Crystal & Symmetry & Case & Theory & Remark & Result & observed \\
\hline
GaAlO3 & Cc & N atom occupying an O lattice site (N_{O}) (next to 1 Al and 2 Ga), substitution level 1/24 & HSE06@PBE & doubtful & calculated widest gap in the density of states around E_F 3.085 eV & GaAlO3 (alloy, R-3c): band gap = 6.45 eV (film, XPS energy-loss onset) \\
t-ZrO2 & - & Cl atom occupying an O lattice site (Cl_{O}), substitution level 1/16 & SCAN & - & calculated widest gap in the density of states around E_F 3.469 eV; calculated highest occupied to lowest unoccupied eigenvalue gap 0.439 eV & undoped ZrO2 (tetragonal, P42/nmc): band gap = 5.8 eV \\